rock-salt ZrN in Fm-3m, at 5 GPa
functional: r2SCAN
mean atomic volume: 11.8 Å³/atom
lab value: ZrN (Fm-3m) at ambient pressure: volume = 11.99 Å³/atom (diffraction)

1T-SnSe2 in P-3m1
functional: PBE+D3(BJ)
mean atomic volume: 25.5 Å³/atom
lab value: volume = 25.64 Å³/atom (diffraction)

φ-AgIn2
functional: PBEsol
c-axis resistivity scaling figure of merit (ρ0λ): 9.573 10⁻¹⁶ Ω m²

rock-salt SrS in Fm-3m, +4.5% biaxial strain in the (111) plane
functional: r2SCAN
mean atomic volume: 29.1 Å³/atom
lab value: unstrained SrS (Fm-3m): volume = 27.14 Å³/atom (diffraction)

W2Ge3 in I4/mmm, #139
functional: WC
remark: doubtful: it includes the strain energy of another functional's geometry
enthalpy of formation: 0.21 eV per atom

rutile GeO2 in P42/mnm, #136, -1.5% (001) biaxial strain
functional: PBEsol on HSE06 bands + SOC
one-third of the trace of the electron mobility tensor at 300 K: 410.4 cm²/(V s)
mean mobility of electrons parallel to the strained plane at T = 300 K: 356.8 cm²/(V s)
mobility of electrons along the normal to the strained plane at T = 300 K: 517.6 cm²/(V s)

ordered YSb0.75P0.25 in Pm-3m, #221
functional: PET-OMAD-S (machine-learned potential)
GH: 38.83 GPa
Hill-averaged Young's modulus: 97.06 GPa
highest phonon frequency at q = 0 for the cell used in the calculation: 191.2 cm-1
enthalpy of mixing ΔH_mix from the Fm-3m end members YSb and YP: 75.58 meV per atom
isotropic Poisson ratio (VRH): 0.250
longitudinal sound velocity vl (polycrystalline): 4.490 km s⁻¹

Sc3AlN4 in P3m1, on the lattice of Ga3AlN4
functional: PBEsol
mean distance to the closest neighbouring atom: 1.901 angstrom
average of the 4 shortest interatomic distances from the Sc site: 1.961 angstrom

ordered Ta0.5Nb0.5Mo in P2/m, #10
functional: MACE-MPA-0 (machine-learned potential)
remark: without LO-TO splitting
highest-frequency Γ mode without LO–TO splitting: 220 cm-1

Ca2Si in Fm-3m
functional: PBE
bulk modulus K: 37 GPa

TaNbP2 in P4/mmm
functional: PET-OMAD-S (machine-learned potential)
bulk modulus K: 189 GPa

TaRuGe in P4/nmm, #129
functional: PBE
D(E) averaged from about 0.2 eV below to about 0.2 eV above EF: 0.635 states/eV per atom

BAlN2 in R-3m, #166
functional: HSE06
calculated min. direct gap: 4.704 eV

ZnO in F-43m, #216, [110] axis strained uniaxially by -2.4%
functional: rigid-ion Morse (force field)
mean atomic volume: 11.6 Å³/atom
lab value: unstrained ZnO (P63mc): volume = 11.90 Å³/atom (293 K, diffraction)

YCu in Pm-3m
functional: LDA
D(E) averaged from about 0.2 eV below to about 0.2 eV above EF: 0.560 states/eV per atom
mean carrier speed at the Fermi energy: 6.055 10⁵ m/s

TiOS in P213, #198
functional: PBEsol
mean atomic volume: 12.9 Å³/atom